Task: estimate the TASK result for a neutral Sb vacancy (site 1 of 3) in B6P2AsSb3 (P3m1) (48-atom cell).
Answer: theoretical largest energy gap near the Fermi level 0.317 eV and theoretical energy gap between occupied and unoccupied states 0.317 eV

Experimentally, undoped Al2SiO5 (Pnma) has a band gap of 9.1 eV (single crystal, XPS valence edge plus core-level electron energy loss onset).
Q: What does HSEsol give for Bi substituting for Si in sillimanite (Al2SiO5) (Pnma) (1 in 4)?
A: The theoretical largest energy gap near the Fermi level is 3.102 eV, the theoretical energy gap between occupied and unoccupied states is 1.519 eV, the total magnetization of the cell is 1 μB and the maximum local spin moment is 0.375 μB.

Q: What does r2SCAN give for the orthorhombic GeSn(001) surface (No. 51) (12.3 Å thick hydrogen-passivated film)?
A: The E_vac − E_CBM is 4.52 eV.

Q: What does r2SCAN+D3(BJ)-ATM give for the tetragonal Al4InP5(100) surface (No. 82) (t_film = 13.1 Å)?
A: The ionisation energy is 5.25 eV.

Q: What does PBEsol give for a neutral niobium-on-cobalt antisite in cubic CoNb3 (No. 223) (32-site supercell, μ_Nb at the Nb-rich limit)?
A: The E_form is 0.61 eV.

Q: What does PBEsol give for nitrogen replacing oxygen (site 2 of 6) in monoclinic O6Sc3Zr (No. 11) (site fraction 1/24)?
A: The substitutional energy is 2.90 eV.

Task: estimate the LDA result for Si substituting for In in Mg2Ni3In3 (P63/mcm) (1 in 12).
Answer: D(E) averaged from about 0.4 eV below to about 0.4 eV above EF 0.390 states/eV per atom

Q: What does r2SCAN+D3(BJ)-ATM give for rhenium replacing zinc in ilmenite O3SnZn (site fraction 1/8) (remark: doubtful: differences from other cells or methods may come from unequal k-meshes, smearings or other settings)?
A: The maximum local spin moment is 1.751 μB.